First-principles data

Crystal; Symmetry; System; Method; V/N [Å³ per atom]; expt.
GeSiN2O; Cm; -1% uniaxial strain along [100]; PET-OMat-S (machine-learned potential); 13; -
SrRuO3; I4/mcm; -; SevenNet-0 (machine-learned potential); 13; SrRuO3 (Pnma): volume = 12.08 Å³/atom (diffraction)